Simulation summary

crystal, space group, system, theory, remark, result, measured
PtPd2Tl, P4/mmm, "+1.6% biaxial strain in the (001) plane, other dimensions held", r²SCAN, -, "DOS within ~0.2 eV of EF 0.804 states/eV per atom; average Fermi velocity 3.564 10⁵ m/s; E(ε) − E(0) 8.585 meV atom⁻¹; average in-plane normal stress (+ tensile, − compressive) 4.948 GPa", -
Au9In3Bi2Sb, "R3, no. 146", -, r²SCAN, -, length of lattice vector a 8.063 Å; mass per unit volume 12.82 g cm⁻³; mean NN distance 2.766 Å; shortest In–X distance (X in the first shell) 2.748 Å, -
K2ZrTaS6, "Fm-3m, no. 225", -, rSCAN, doubtful: it includes the strain energy of another functional's geometry, ΔEf -1.3 eV/atom, -
Ta2Nb9, "C2/m, no. 12", -, GGA-PBEsol, -, DOS within ~0.4 eV of EF 1.384 states/eV per atom, -
Rh4Ni3, "Cm, no. 8", at 5 GPa, r²SCAN, -, DOS within ~0.2 eV of EF 1.176 states/eV per atom; spin polarization near the Fermi level -18.34 %; largest single-site spin moment (m_max) 0.869 Bohr magnetons, -
B35 FeGe, -, -, AM05, -, net magnetic moment μ 0.6 μB per atom, "FeGe (B20, P213): saturation moment per atom 0.5 μB (bulk, field-saturated helimagnet)"
Au3Cd4, "Immm, no. 71", -, PET-OMat-S (machine-learned potential), -, ΔEf -0.2 eV/atom, -
C2Cl6Zn, "P2_1/c, no. 14", at 2 GPa, M06-SX, -, calculated band gap 4.9 eV, -
Cd2Hg2Te3S, "P1, no. 1", -1% uniaxial strain along [001], mBEEF, -, calculated band gap 0.3 eV, -
AlBN2, "Pmm2, no. 25", at 2 GPa, HSE, -, calculated band gap 3.9 eV, -
ZrTiVN3, "P3m1, no. 156", -1.5% biaxial strain in the (11-20) plane, PET-OMat-S (machine-learned potential), -, V/N 10 Å³/atom, -
ordered Mg0.2Hg0.8S, "P3m1, no. 156", P3m1 order with 10% unlike pairs, SevenNet-0+D3(BJ) (machine-learned potential), -, energy relative to the P3m1 ordering with 20% unlike pairs -2.501 meV atom⁻¹, -
Cd6S2Se3Te, "Pm, no. 6", -0.8% uniaxial strain along [001], GGA-PBEsol, -, V/N 28 Å³/atom, -
FeCoNi2B4, "Pm, no. 6", -, LDA, -, V/N 8 Å³/atom, -
KMn4As3, P4/mmm, -, optPBE-vdW, doubtful: it relaxed to a cell whose proportions differ from the given one's by over 8%, calculated band gap 0.0 eV, -
SrGeF, R-3m, +2.25% shear strain between [1-100] and [11-20], r²SCAN, -, CBM effective mass 0.09 m₀, -
Be2Zn2TeS3, Cm, -, MACE-MPA-0 (machine-learned potential), -, ΔEf -0.7 eV/atom, -
Ru4NiAl5, "C2/m, no. 12", -3% uniaxial strain along [010], GGA-PBEsol, -, "DOS within ~0.2 eV of EF 0.538 states/eV per atom; E(ε) − E(0) 11.41 meV atom⁻¹; uniaxial stress (+ tensile, − compressive) -9.407 GPa", -
Sc4CuSeS2, "P2/m, no. 10", -, r²SCAN, -, V/N 19 Å³/atom, -
WTiO4, "I4_1md, no. 109", +0.8% biaxial strain in the (001) plane, PBEsol+DMFT, -, highest long-lived on-site d-electron moment in the paramagnetic (PM) phase 0.074 Bohr magnetons; maximum short-time (τ = 0) d-shell moment 1.224 Bohr magnetons; quasiparticle mass renormalisation 1.051, -
AlMo3, "Fm-3m, no. 225", -, GGA-PBEsol, -, DOS within ~0.2 eV of EF 0.818 states/eV per atom; average Fermi velocity 4.505 10⁵ m/s; G_VRH 63.17 GPa; Hill-averaged Young's modulus 173.8 GPa; elastic stiffness constant C11 274.1 GPa; elastic stiffness constant C12 210.9 GPa, -
SrSbO3, "C2/m, no. 12", -, WC, -, V/N 14 Å³/atom, -
Pb5Se2I6, "C2/m, no. 12", on the lattice of Pb5S2I6, rev-vdW-DF2, doubtful, hole effective mass (harmonic mean over directions) 0.665 m₀, -
PbB2O4, "Cccm, no. 66", -, SCAN, -, strong-absorption onset (α = 10 μm⁻¹) 3.469 eV; power reflection coefficient at 589 nm 11.58 %; refractive index at a wavelength of 589 nm 2.031; k at 589 nm 0.000; refractive index at a wavelength of 193 nm 2.408; k at 193 nm 0.903, -
C15H10O2, "P-1, no. 2", -, optB86b-vdW, -, V/N 9 Å³/atom, "volume 9.78 Å³/atom (296 K, diffraction)"
SiSb, R3m, -, LDA, -, B0 38 GPa, -
Ag3TiF7, "R3m, no. 160", -, LDA, doubtful, hole effective mass (harmonic mean over directions) 3.161 m₀, -
SrMgZnF6, "P312, no. 149", -0.5% biaxial strain in the (0001) plane, PET-MAD-S 1.6+D3(BJ) (machine-learned potential), -, V/N 14 Å³/atom, -
Sc2Ag2Cu2MgIn, P-4m2, on the lattice of Sc2Ag2Cu2InGa, PET-MAD-S 1.6 (machine-learned potential), -, B0 99 GPa, -
BaAg2Ga3, "P6/mmm, no. 191", -, GGA-PBEsol, without LO-TO splitting, highest optical phonon frequency at Γ 185 1/cm, -
In4AlP4Sb, "Imm2, no. 44", -, MACE-MPA-0 (machine-learned potential), without LO-TO splitting, highest optical phonon frequency at Γ 370 1/cm, -
β-cristobalite SiO2, "I-42d, no. 122", +2.25% shear strain between [100] and [001], GGA-PBEsol, doubtful, hole effective mass (harmonic mean over directions) 3.304 m₀, -